Simulation summary

Experiment gives unstrained NaF (Fm-3m) a band gap of 11.5 eV (approximate). We ran r²SCAN+D3(BJ) on rock-salt sodium fluoride in Fm-3m (+3% equibiaxial strain in (111)) and found that its calculated energy band gap is 7.03 eV. When ordered CaSe$_{0.5}$Te$_{0.5}$ in R-3m is calculated with GGA-PBEsol, the calculated energy band gap is 1.32 eV. We ran mTASK on Sc$_{3}$CuO$_{6}$ in P-1 and found that its calculated energy band gap is 1.33 eV. When GaAlAs2 in P3m1 is calculated with DFT-LDA, the calculated energy band gap is 0.59 eV. When BiSbGeO5 in Cm (+1.6% uniaxial strain along [001]) is calculated with r²SCAN0, the calculated energy band gap is 4.67 eV. In the lab, GaP (F-43m) shows a band gap of 2.25 eV (zincblende, indirect). When gallium phosphide is calculated with MS-PBEl, the calculated energy band gap is 1.92 eV. When potassium cyanamide in C2/m is calculated with r²SCAN0, the calculated energy band gap is 5.64 eV. When NaKSe in F-43m is calculated with HSE06 hybrid DFT, the calculated energy band gap is 2.94 eV. When Mg$_{2}$Cd$_{3}$ZnTe$_{6}$ in P-4m2 is calculated with HSE06 hybrid DFT, the calculated energy band gap is 2.11 eV. In experiments on CdSiO3 (P21/c), the band gap is 5.1 eV (powder, 10 K, synchrotron UV-VUV luminescence excitation edge). We ran GW (G0W0@HSE06) on cadmium metasilicate in R-3 and found that its calculated energy band gap is 4.90 eV. When Nb6AlBi in Pm-3 (on the lattice of Nb6InBi) is calculated with HSE06 hybrid DFT, the calculated energy band gap is 0.00 eV. We ran HSE06 hybrid DFT on CaC$_{4}$S$_{4}$ in I4$_{1}$/amd and found that its calculated energy band gap is 2.45 eV.